DFT results

According to PBEsol+D3(BJ), the (11-20) face of rhombohedral Bi (thickness t = 6.9 Å) has an electron affinity of 4.3 eV.
Measurements on InN (P63mc) find an electron affinity of 5.8 eV (approximate). According to r2SCAN+rVV10, the (10-10) face of wurtzite InN (thickness t = 9.2 Å) has an electron affinity of 4.8 eV.
Experiment gives CdF2 (fluorite, Fm-3m) an electron affinity of 4 eV (single crystal, photoemission yield). At the r2SCAN+D3(BJ) level, the (110) face of fluorite CdF₂ (thickness t = 9.5 Å) shows an electron affinity of 4.0 eV.
At the WC level, an ultrathin sheet of ordered In₀.₅Ga₀.₅S (remark: doubtful) shows an electron affinity of 4.8 eV.
At the HSE06@PBE level, the (010) face of Be3 S4 Se2 Zn3 in Cm, monoclinic (thickness t = 11.2 Å) shows an electron affinity of 3.0 eV.
As measured, GeS (Pnma) has an electron affinity of 4.11 eV (photoemission ionisation energy minus band gap). According to DFT-r2SCAN, a sheet of orthorhombic GeS in Pnma (4 layers) has an electron affinity of 3.5 eV.
According to DFT-r2SCAN, the (111) face of diamond-cubic Ge in Fd-3m, cubic (H-capped slab of thickness 9.9 Å) has an electron affinity of 3.9 eV.
At the DFT-PBE level, the (010) face of ordered Mg₀.₅Zn₀.₅O in Pmc2₁, orthorhombic (thickness t = 11.4 Å) shows an electron affinity of 4.2 eV.
At the DFT-HSE06 level, the (100) face of ordered Zr₀.₅Hf₀.₅Se₂ in I-4m2, tetragonal (thickness t = 7.9 Å) shows an electron affinity of 4.8 eV.
At the PBEsol+D3(BJ) level, the (11-20) face of As1 B1 In1 P1 in P3m1, trigonal (thickness t = 7.4 Å) shows an electron affinity of 4.2 eV.
According to DFT-PBEsol, the (100) face of ordered Sn₀.₅Ge₀.₅O₂ in I-4m2, tetragonal (thickness t = 7.8 Å) has an electron affinity of 5.1 eV.
At the DFT-PBEsol level, the (100) face of Ag1 Li1 Se1 in P2₁, monoclinic (thickness t = 12.3 Å) shows an electron affinity of 3.7 eV.